Calculated properties

Within r2SCAN, Cu substituting for Hg (next to 1 Cl and 1 P) in Hg2PCl2 in C2/m (1 in 12) is found to have a net spin magnetic moment per cell of 1 μ_B and a largest atomic spin magnetic moment of 0.493 μ_B. Within PBEsol, Co1 Cu3 Ni2 Rh1 in P2$_1$/m is found to have an E$_f$ of 0.05 eV per atom. A 2D sheet of Ge1 S1 in P6$_3$mc (1L nanosheet) was studied in rev-vdW-DF2 (remark: doubtful), where its electron affinity χ equals 4.21 eV. Experiment gives Ge1 S1 (Pnma) an electron affinity of 4.11 eV (photoemission ionisation energy minus band gap). Within r2SCAN, a neutral Ba-site vacancy (VBa) (site 2 of 2) in Ba3 Cr2 Nb1 O9 in P-3m1 (30-atom simulation cell, with respect to the elemental phases) (remark: doubtful) is found to have a formation enthalpy of 8.07 eV. Within PET-OMat-S (machine-learned potential), Al replacing Zn (AlZn) (site 2 of 5) in Cd2 Te7 Zn5 in P1 (on 1 of 10 sublattice sites) is found to have a ΔE$_{sub}$ of 0.55 eV. Within r2SCAN, a Ga1 Ni8 Pt2(110) slab in C2/m (10.4 Å slab) is found to have a surface energy γ of 2.39 J/m^2. Within HSE06, N replacing O (NO) (site 1 of 3) in Ca2 Hf1 O6 Pb1 in P2$_1$/c (on 1 of 24 sublattice sites) is found to have a calculated maximum gap around the Fermi energy of 2.462 eV, a calculated highest occupied to lowest unoccupied eigenvalue gap of 2.462 eV, a net spin magnetic moment per cell of 1 μ_B and a largest atomic spin magnetic moment of 0.752 μ_B. Within HISS, a Mo2 N4 Nb1 Ti1(11-20) slab in P-6m2 (4.3 Å slab) is found to have a calculated bandgap energy of 0.00 eV. Within r2SCAN, a neutral O-site vacancy (VO) (site 8 of 8) in ordered Mg$_{0.25}$Cd$_{0.125}$Zn$_{0.625}$O in R3m (48-atom simulation cell, with respect to the elemental phases) is found to have a formation enthalpy of 2.07 eV. In replacing Si (InSi) in Se1 Si1 Th1 in I4/mmm (on 1 of 10 sublattice sites) was studied in r2SCAN (remark: doubtful), where its ΔE$_{sub}$ equals 0.42 eV. Within PET-OMat-S (machine-learned potential), a neutral Co-site vacancy (VCo) in Co1 Mg2 Zn3 in R-3m (24-atom simulation cell, with respect to the elemental phases) is found to have a formation enthalpy of 1.07 eV. Within HISS, a Si5 Sn2(100) slab in C2/m (slab thickness 16.4 Å, H-passivated) is found to have a calculated minimum direct band gap of 1.188 eV.